Computed values

## MgZnIn$_4$O$_8$ (F-43m)
MACE-MPA-0+D3(BJ) (machine-learned potential) results
volume: 13 Å³ per atom

## orthorhombic TiNiSi (Pnma), +3% biaxial strain in the (001) plane
GGA-PBEsol results
volume: 13 Å³ per atom
experiment: unstrained TiNiSi (Pnma): volume = 13.19 Å³/atom (diffraction)

## β-Si$_3$N$_4$, -2% biaxial strain parallel to (10-10)
SevenNet-0+D3(BJ) (machine-learned potential) results
volume: 10 Å³ per atom
experiment: unstrained Si3N4 (P63/m): volume = 10.42 Å³/atom (diffraction)

## PdCoOS (R3m), +1% biaxial strain parallel to (11-20)
LAK results
remark: doubtful
density of states within about 0.2 eV of the Fermi level: 0.185 states/eV per atom